Calculated properties

Crystal, Space group, System, Method, Remark, Result, expt.
InSbSeTe₂, "R3m, no. 160", -, LDA, -, formation enthalpy -0.26 eV/atom, -
SnSSe, -, "2D sheet, under an in-plane biaxial strain of +3%", PBEsol+SOC, -, electron effective mass 0.37 m0, -
CoCuSi₂, "Pmn2₁, no. 31", -, PBE, -, D_calc 5.902 g/cm3; average nearest-neighbor distance ⟨dNN⟩ 2.294 Å; lattice parameter a 3.390 Å; unit-cell parameter b 5.210 Å; length of lattice vector c 5.693 Å; avg. NN distance at the Cu site (10 neighbors) 2.523 Å, -
ZrPtS₄, "P2/c, no. 13", -, PBE+D3(BJ), -, formation enthalpy -0.98 eV/atom, -
TiTaVSi₆, "P2, no. 3", -, PBE, -, DOS within ~0.2 eV of EF 0.293 states/eV per atom, -
1T-hafnium disulphide, -, -, PBE+D3(BJ), -, lattice parameter a 3.598 Å; length of lattice vector c 5.758 Å; D_calc 6.240 g/cm3; average nearest-neighbor distance ⟨dNN⟩ 2.536 Å, "a = 3.63, c = 5.854 Å (1T), density = 6.03 g/cm³"
LiDyPd₄, "F4̄3m, no. 216", "(001) biaxial strain, ε = -2.25%", PBEsol, -, magnetic moment 0.79 μ_B/atom, -
Zn₂SnGeN₄, "Pc, no. 7", -, PBE, -, d_min(Zn–first shell) 2.030 Å; distance from zinc to the furthest atom in its first coordination sphere 2.126 Å, -
Li2PdSe2, Immm, -, r2SCAN, -, electron effective mass 0.32 m0, -
BaYMn₂O₅, "P4/mmm, no. 123", -2.4% uniaxial strain parallel to [001], PBEsol, not the ground state, "DOS within ~0.2 eV of EF 0.299 states/eV per atom; spin polarisation near the Fermi level -3.24 %; highest spin magnetic moment among all atomic sites 3.308 Bohr magnetons; strain energy per atom 1.243 meV atom⁻¹; uniaxial stress (+ tensile, − compressive) -2.255 GPa", "unstrained BaYMn2O5 (P4/nmm): ordered moment = 2.91 μB (for Mn, powder neutron diffraction)"
AsTaO₄, "Cmmm, no. 65", Cmmm starting structure, RPBE, -, computed band gap 1.01 eV, -
In₈Te₃Se₃S₂, "P3m1, no. 156", strained +1.5% in shear between [11̄00] and [0001], PET-OMAD-S+D3(BJ) (machine-learned potential), -, strain energy per atom 0.163 meV atom⁻¹; shear stress 0.152 GPa, -
hcp ruthenium metal, -, -, r2SCAN+rVV10, -, DOS within ~0.2 eV of EF 0.770 states/eV per atom, -
MgCdZn₂S₄, "P3m1, no. 156", +1.5% uniaxial strain parallel to [0001], PBEsol, without LO-TO splitting, highest phonon wavenumber at q = 0 (without LO–TO splitting) 374 cm^-1, -
LaYV2O6, P4/mmm, -, PET-OMat-S (machine-learned potential), -, lowest zone-center optical phonon frequency (negative if imaginary) -253.7 cm^-1, -
Al4PAs3, Pmm2, -, HSE06@PBE, -, computed band gap 1.97 eV, -